Calculated properties

With DFT-LDA, we obtain for Bi₂Pb₂Se₅ in P3̄m1, trigonal (remark: without LO-TO splitting) an ω_max(Γ) of 177 cm⁻¹.
Calculations on Cd₂HgSeTe₂ in I4̄m2, tetragonal with Stillinger-Weber (force field) (remark: without LO-TO splitting) yield an ω_max(Γ) of 239 cm⁻¹.
Calculations on NiMn₃ in Pm3̄m, cubic with MACE-MPA-0 (machine-learned potential) (remark: without LO-TO splitting) yield an ω_max(Γ) of 255 cm⁻¹.
With SevenNet-l3i5 (machine-learned potential), we obtain for Sn₂TiBa₃O₉ in P3̄m1, trigonal (remark: without LO-TO splitting) an ω_max(Γ) of 705 cm⁻¹.
Calculations on wurtzite GaN in P63mc with DFT (PBE) (remark: without LO-TO splitting) yield an ω_max(Γ) of 654 cm⁻¹. Experimentally, it has a highest zone-centre phonon of 692 cm⁻¹ (300 K, inelastic x-ray scattering).
Calculations on Hg4Se3Te in Pmm2 with Stillinger-Weber (force field) (remark: without LO-TO splitting) yield an ω_max(Γ) of 213 cm⁻¹.
Calculations on tetragonal BiOBr in P4/nmm (-0.75% uniaxial strain along [100]) with rev-vdW-DF2 (remark: without LO-TO splitting) yield an ω_max(Γ) of 452 cm⁻¹.
Calculations on SnTiSr₂O₆ in Fm3̄m, cubic with DFT (PBE) (remark: without LO-TO splitting) yield an ω_max(Γ) of 789 cm⁻¹.
With Stillinger-Weber (force field), we obtain for an atomically thin sheet of MoSeTe (remark: without LO-TO splitting) an ω_max(Γ) of 378 cm⁻¹.
With PET-MAD-S 1.6 (machine-learned potential), we obtain for TiZr₂HfSi₈ in Cm, monoclinic (remark: without LO-TO splitting) an ω_max(Γ) of 451 cm⁻¹.
With EAM (force field), we obtain for Cu₃Co in P6̄m2, hexagonal (remark: without LO-TO splitting) an ω_max(Γ) of 278 cm⁻¹.
With MACE-MPA-0+D3(BJ) (machine-learned potential), we obtain for B6As5N in P31m (remark: without LO-TO splitting) an ω_max(Γ) of 619 cm⁻¹.
Calculations on HgNa₂O₂ in I4/mmm, tetragonal (applied [100]–[001] shear of +1.2%) with DFT (PBE) (remark: without LO-TO splitting) yield an ω_max(Γ) of 596 cm⁻¹.
Calculations on zinc-blende SnC in F-43m with DFT (PBEsol) (remark: without LO-TO splitting) yield an ω_max(Γ) of 556 cm⁻¹.
Calculations on zinc-blende BP in F-43m with DFT (PBEsol) (remark: without LO-TO splitting) yield an ω_max(Γ) of 810 cm⁻¹. When it is measured, the highest zone-centre phonon is 794 cm⁻¹ (zinc blende, 300 K, Raman scattering).
With PBE+D3(BJ), we obtain for InGaS2 in R3m (+2% biaxial strain in the (0001) plane) (remark: without LO-TO splitting) an ω_max(Γ) of 311 cm⁻¹.
Calculations on CdMg₃N₂I₂ in Cmm2, orthorhombic with PET-OMat-S (machine-learned potential) (remark: without LO-TO splitting) yield an ω_max(Γ) of 543 cm⁻¹.
Calculations on TaHfSi in Pnma, orthorhombic with SevenNet-l3i5 (machine-learned potential) (remark: without LO-TO splitting) yield an ω_max(Γ) of 379 cm⁻¹.
With DFT (PBE), we obtain for KCl (remark: without LO-TO splitting) an ω_max(Γ) of 126 cm⁻¹. As measured, KCl (Fm-3m) has a highest zone-centre phonon of 145.4 cm⁻¹.
With r2SCAN meta-GGA, we obtain for CsCl-type ZrCu (remark: without LO-TO splitting) an ω_max(Γ) of 155 cm⁻¹.
Calculations on YSc₂N₃ in C2/m, monoclinic with PET-OMat-S (machine-learned potential) (remark: without LO-TO splitting) yield an ω_max(Γ) of 615 cm⁻¹.
With PET-OMAD-S (machine-learned potential), we obtain for WVCO in R3m, rhombohedral (remark: without LO-TO splitting) an ω_max(Γ) of 768 cm⁻¹.
With optB88-vdW, we obtain for SnGe3Te4 in R3m (remark: without LO-TO splitting) an ω_max(Γ) of 143 cm⁻¹.
With rev-vdW-DF2, we obtain for B₂NAs in P6̄m2, hexagonal (remark: without LO-TO splitting) an ω_max(Γ) of 1187 cm⁻¹.
With GFN1-xTB (tight binding), we obtain for CV₂ in P3̄m1, trigonal (+1.5% equibiaxial strain in (0001)) (remark: without LO-TO splitting) an ω_max(Γ) of 402 cm⁻¹.
Calculations on Hg5S4Se in I-4m2 with PBEsol+D3(BJ) (remark: without LO-TO splitting) yield an ω_max(Γ) of 288 cm⁻¹.
With EAM (force field), we obtain for Co₈AlW₂Ti in P3m1, trigonal (remark: without LO-TO splitting) an ω_max(Γ) of 404 cm⁻¹.
Calculations on Rb2BaMgP2O8 in P-3m1 with SevenNet-0+D3(BJ) (machine-learned potential) (remark: without LO-TO splitting) yield an ω_max(Γ) of 1073 cm⁻¹.
With PBEsol+D3(BJ), we obtain for cuprite (Cu₂O) (remark: without LO-TO splitting) an ω_max(Γ) of 689 cm⁻¹. Measurements on it find a highest zone-centre phonon of 605 cm⁻¹ (cuprite, single crystal, infrared reflectance with Kramers-Kronig transformation).
With DFT-LDA, we obtain for GeSi₂ in P3̄m1, trigonal (-1% equibiaxial strain in (0001)) (remark: without LO-TO splitting) an ω_max(Γ) of 505 cm⁻¹.
Calculations on Ge₂ZrSnO₆ in Fm3̄m, cubic with DFT (PBEsol) (remark: without LO-TO splitting) yield an ω_max(Γ) of 874 cm⁻¹.
Calculations on Pd₃P in I4̄, tetragonal with PET-OMat-S (machine-learned potential) (remark: without LO-TO splitting) yield an ω_max(Γ) of 327 cm⁻¹.